Simulation summary

When InNbS4 (indium niobium sulfide) [#82] is calculated with DFT (PBEsol), the lowest zone-centre optic mode frequency (negative when imaginary) is 63.18 cm-1.
When Li2AuAsS4 [#111] is calculated with DFT-LDA (remark: doubtful: the gap is so narrow that the bands may be inverted), the direction-averaged hole mass m_h (harmonic mean) is 0.607 m0.
When Li2TaVO6 (lithium tantalum vanadium oxide) [#146] (+3% axial strain along [0001] at fixed cross-section) is calculated with optB88-vdW, the calculated E_g (direct) is 2.504 eV.
We ran rev-vdW-DF2 on Ge [#206] (under biaxial strain of -3% in the (111) plane) and found that its volume is 21.6 Å3/atom. Experimentally, unstrained Ge (Fd-3m) has a volume of 22.63 Å³/atom (298 K, diffraction).
When ordered MgS0.5Se0.5 [#166] is calculated with PBE0, the calculated electronic band gap is 3.63 eV.
We ran rev-vdW-DF2 on Bi2NbTe3 (bismuth niobium telluride) [#164] (remark: doubtful: it relaxed to a cell whose proportions differ from the given one's by over 8%) and found that its formation energy is 0.25 eV/atom.
When ordered CdS0.5Te0.5 [#8] (under biaxial strain of +1% in the (010) plane) is calculated with r2SCAN meta-GGA, the strain energy is 1.193 meV/atom and the average in-plane stress (σ_xx + σ_yy)/2 (tensile > 0) is 0.767 GPa.
We ran DFT (PBEsol) on Cd3PbSe2Te2 [#8] and found that its a-axis lattice constant is 15.96 Å, its b is 4.438 Å, its c lattice constant is 7.544 Å, its mass per unit volume is 6.228 g cm⁻³, its mean distance to the closest neighbouring atom is 2.715 Å and its angle β between the conventional lattice vectors a and c is 107.2 °.